Calculated properties

Crystal, Symmetry, Case, Method, Remark, Result, experiment
Rb4AlGa3Si2Ge2, Imm2, +2.4% uniaxial strain along [001], r2SCAN50, "doubtful: the k-mesh, or the interpolation on it, may be too coarse", calculated minimum vertical band gap 2.349 eV, -
ZnTiTa intermetallic, #129, -, PBEsol, without LO-TO splitting, maximum zone-center phonon frequency (no LO-TO splitting) 250 cm⁻¹, -
Ga2Au2SeS3, #8, -, r²SCAN, -, lowest optical-branch frequency at the BZ center (negative for an imaginary mode) 56.03 cm⁻¹, -
Sr2Ca2Mg2Sb2AsP, Cm, -, r²SCAN, -, conduction-band effective mass 0.32 m₀, -
indium gallium aluminum phosphide InGaAlP3, #36, -, PBE0, -, calculated energy gap 2.77 eV, -
GeSbSe3, R3m, -, SCAN+rVV10, -, cell volume per atom 24.7 Å³/atom, -
LiHfRhPb intermetallic, #216, -, MS2, -, cell volume per atom 16.8 Å³/atom, -
Ag2SeI4, #87, -, optB88-vdW, -, ΘD (elastic) 120.8 K, -
Mo4Sr2Si3GeC2, #107, -, r2SCAN+SOC, -, electronic density of states near the Fermi level (within about 0.4 eV) 0.428 states/eV per atom; SrMo2Si2C–SrMo2Ge2C mixing energy (P4/mmm endmembers as reference) -1.112 meV/atom, -
scandium hafnium aluminum carbide Sc3HfAl2C2, #156, -, SevenNet-l3i5 (machine-learned potential), -, cell volume per atom 17.4 Å³/atom, -
MgNiIn, I4mm, -, PBEsol, -, lowest optical-branch frequency at the BZ center (negative for an imaginary mode) 140.4 cm⁻¹; basal-plane ρe-ph at 300 K 12.71 μΩ cm; e-ph resistivity at 300 K (I ∥ c) 18.98 μΩ cm; total EPC strength λ 0.323; electronic mean free path at T = 300 K 8.682 nm, -
SrMg3Cd2 intermetallic, #191, -, PBEsol, -, "C33 82.32 GPa; C44 24.99 GPa; Drude plasma energy ħω_p averaged over directions 5.130 eV; bare c-axis plasma frequency ωp,c 5.369 eV; directionally averaged resistivity–mean free path product 14.27 10⁻¹⁶ Ω m²; ρ0 × λ (∥ c) 14.20 10⁻¹⁶ Ω m²", -
clinosafflorite (CoAs2), -, under uniaxial strain of +0.5% in the [010] direction, PET-OMat-S (machine-learned potential), -, cell volume per atom 15.7 Å³/atom, unstrained CoAs2 (P21/c): volume = 15.42 Å³/atom (diffraction)
TaNi intermetallic, #129, -, PBEsol, -, lowest optical-branch frequency at the BZ center (negative for an imaginary mode) 141.0 cm⁻¹; basal-plane ρe-ph at 300 K 13.10 μΩ cm; e-ph resistivity at 300 K (I ∥ c) 19.46 μΩ cm; total EPC strength λ 0.323; electronic mean free path at T = 300 K 8.212 nm, -
YHBr2, #194, (0001) plane strained biaxially by -2.4%, r2SCAN+D3(BJ), -, lattice parameter a 3.725 angstrom; length of lattice vector c 14.19 angstrom; density 4.865 g cm⁻³; average distance from each atom to its closest neighbor 2.523 angstrom; smallest first-neighbour distance of bromine 2.895 angstrom; longest Br bond length in the first coordination shell 2.895 angstrom, -
Mg2SrP2O8, #148, -, PBEsol, -, cell volume per atom 11.2 Å³/atom, -
FeC4O4, #72, -, HSE06, -, calculated minimum vertical band gap 3.261 eV, -
magnesium lanthanum vanadium oxide MgLa2VO6, #148, -, r²SCAN, -, cell volume per atom 11.9 Å³/atom, -
BiAgOTe, #129, +0.75% shear deformation between [001] and [110], r²SCAN, without LO-TO splitting, maximum zone-center phonon frequency (no LO-TO splitting) 374 cm⁻¹, -
Cs2GaF5, P4/mmm, -, r2SCAN+SOC, -, conduction-band effective mass 0.56 m₀, -
Zn3SSeTe, #44, -, HSE06, -, lattice parameter a 4.081 angstrom; unit cell dimension b 4.083 angstrom; length of lattice vector c 17.19 angstrom; density 5.041 g cm⁻³; average distance from each atom to its closest neighbor 2.461 angstrom; mean Zn–neighbor distance (4 nearest neighbors) 2.497 angstrom, -
CaLaPt4 intermetallic, #71, -, PBEsol, -, electronic density of states near the Fermi level (within about 0.2 eV) 0.810 states/eV per atom; G_VRH 24.70 GPa; modulus of elasticity (Hill average) 68.84 GPa; Poisson's ratio νH in the Hill approximation 0.393; isotropic aggregate VP 3.386 km/s; polycrystalline shear wave velocity 1.419 km/s, -
scandium gallium aluminum nitride ScGaAlN3, #156, (0001) plane strained biaxially by +0.75%, DSH, -, calculated energy gap 2.83 eV, -
MgZr2In intermetallic, #69, -, vdW-DF2, -, cell volume per atom 23.1 Å³/atom, -